Simulation summary

PET-MAD-S 1.6 (machine-learned potential) predicts that ordered Si0.5Ge0.5 (space group #156) (-1% (10-10) biaxial strain) (remark: without LO-TO splitting) has a highest Γ-point phonon frequency of 490 cm^-1. Experimentally, Si0.5Ge0.5 (diamond-type random alloy, Fd-3m) has a highest zone-centre phonon of 490 cm⁻¹ (film, 300 K, Raman scattering).

MACE-MPA-0 (machine-learned potential) gives Cu3In (space group #221) (remark: without LO-TO splitting) a highest Γ-point phonon frequency of 191 cm^-1.

PET-OMat-S (machine-learned potential) predicts that AgPtSn2 (space group #164) (keeping the PtCuSn2 lattice) (remark: without LO-TO splitting) has a highest Γ-point phonon frequency of 256 cm^-1.

DFT-LDA gives CdZnO2 (space group P-4m2) (+3% shear strain between [110] and [001]) (remark: without LO-TO splitting) a highest Γ-point phonon frequency of 517 cm^-1.

DFT (PBE) gives Ge7C (space group P-43m) (remark: without LO-TO splitting) a highest Γ-point phonon frequency of 462 cm^-1.

DFT-LDA gives InS (space group #225) (keeping the InSe lattice) (remark: without LO-TO splitting) a highest Γ-point phonon frequency of 78 cm^-1. Experiment gives unstrained InS (Pnnm) a highest zone-centre phonon of 317.6 cm⁻¹ (single crystal, 300 K, Raman scattering).

optB86b-vdW predicts that hcp Pd (space group P63/mmc) (remark: without LO-TO splitting) has a highest Γ-point phonon frequency of 219 cm^-1.

PBE+D3 gives In2SeS (space group R3m) (remark: without LO-TO splitting) a highest Γ-point phonon frequency of 261 cm^-1.

MACE-MPA-0+D3(BJ) (machine-learned potential) predicts that MoSe5Te3W3 (space group #6) (remark: without LO-TO splitting) has a highest Γ-point phonon frequency of 311 cm^-1.

DFT-LDA predicts that ordered In0.5Ga0.5As (space group #166) (remark: without LO-TO splitting) has a highest Γ-point phonon frequency of 151 cm^-1.

PET-OMat-S (machine-learned potential) gives PtPdMn4 (space group R-3m) (remark: not the ground state; without LO-TO splitting) a highest Γ-point phonon frequency of 324 cm^-1.

DFT (PBEsol) predicts that CoMn (space group #187) (remark: without LO-TO splitting) has a highest Γ-point phonon frequency of 323 cm^-1.

DFT (PBEsol) gives InSe (space group #58) (keeping the InS lattice) (remark: without LO-TO splitting) a highest Γ-point phonon frequency of 245 cm^-1. As measured, unstrained InSe (γ (3R), R3m) has a highest zone-centre phonon of 225 cm⁻¹ (single crystal, A1 nonpolar mode, Raman scattering).

DFT-LDA gives AsGePd (space group #216) (keeping the NiGeAs lattice) (remark: without LO-TO splitting) a highest Γ-point phonon frequency of 235 cm^-1.

DFT (PBEsol) predicts that O3Rh2 (space group #167) (+3% (0001) biaxial strain, out-of-plane dimension fixed) (remark: without LO-TO splitting) has a highest Γ-point phonon frequency of 558 cm^-1.

GFN1-xTB (tight binding) gives Si5Sn (space group #156) ([0001], [11-20] shear strain component = +3.6%) (remark: without LO-TO splitting) a highest Γ-point phonon frequency of 467 cm^-1.

MACE-MPA-0+D3(BJ) (machine-learned potential) gives AuAgO8Br2 (space group R3m) (remark: without LO-TO splitting) a highest Γ-point phonon frequency of 790 cm^-1.

GFN1-xTB (tight binding) predicts that ordered Sn0.25Si0.75C (space group #38) (+1.6% strain applied along the [100] axis) (remark: without LO-TO splitting) has a highest Γ-point phonon frequency of 809 cm^-1.

DFT (PBE) predicts that ordered NbAs0.5P0.5 (space group #44) (-0.5% strain applied along the [100] axis) (remark: without LO-TO splitting) has a highest Γ-point phonon frequency of 368 cm^-1.

DFT-LDA gives calcite CCaO3 (space group #167) (remark: without LO-TO splitting) a highest Γ-point phonon frequency of 1469 cm^-1. Experimentally, CCaO3 (calcite, R-3c) has a highest zone-centre phonon of 1440 cm⁻¹ (powder, film, micro-Raman).

PET-MAD-S 1.6 (machine-learned potential) predicts that Rb5AgSe3 (space group P-62m) (remark: without LO-TO splitting) has a highest Γ-point phonon frequency of 158 cm^-1.

GFN1-xTB (tight binding) gives 4H-Si (remark: without LO-TO splitting) a highest Γ-point phonon frequency of 440 cm^-1. Measurements on Si (Fd-3m) find a highest zone-centre phonon of 520 cm⁻¹ (Raman scattering).

PET-OMat-S (machine-learned potential) predicts that CaO6Pb2W (space group #225) (remark: without LO-TO splitting) has a highest Γ-point phonon frequency of 826 cm^-1.

PET-OMAD-S (machine-learned potential) gives Nb3W (space group #166) (remark: without LO-TO splitting) a highest Γ-point phonon frequency of 214 cm^-1.

MACE-MPA-0 (machine-learned potential) gives CdFeO4Pb2 (space group #47) (remark: without LO-TO splitting) a highest Γ-point phonon frequency of 570 cm^-1.

PET-OMat-S (machine-learned potential) predicts that rammelsbergite (NiAs2) (space group Pnnm) (remark: without LO-TO splitting) has a highest Γ-point phonon frequency of 286 cm^-1.

r2SCAN meta-GGA predicts that cubic double perovskite Ba2NbO6Y (+0.5% (111) biaxial strain) (remark: without LO-TO splitting) has a highest Γ-point phonon frequency of 801 cm^-1. In the lab, unstrained Ba2NbO6Y (Fm-3m) shows a highest zone-centre phonon of 806 cm⁻¹ (powder, Raman).

PET-OMAD-S (machine-learned potential) predicts that rock-salt GeS (at 10 GPa) (remark: without LO-TO splitting) has a highest Γ-point phonon frequency of 116 cm^-1.

PET-OMat-S (machine-learned potential) gives PdCoSe2 (space group R-3m) (remark: without LO-TO splitting) a highest Γ-point phonon frequency of 269 cm^-1.

PET-OMAD-S (machine-learned potential) gives GaMo6P (space group #200) (remark: without LO-TO splitting) a highest Γ-point phonon frequency of 298 cm^-1.

DFT (PBE) predicts that Br5Mg4P (space group #189) (remark: without LO-TO splitting) has a highest Γ-point phonon frequency of 370 cm^-1.

DFT (PBE) predicts that NaAgO (space group I4/mmm) (+1% uniaxial strain along [001]) (remark: without LO-TO splitting) has a highest Γ-point phonon frequency of 483 cm^-1.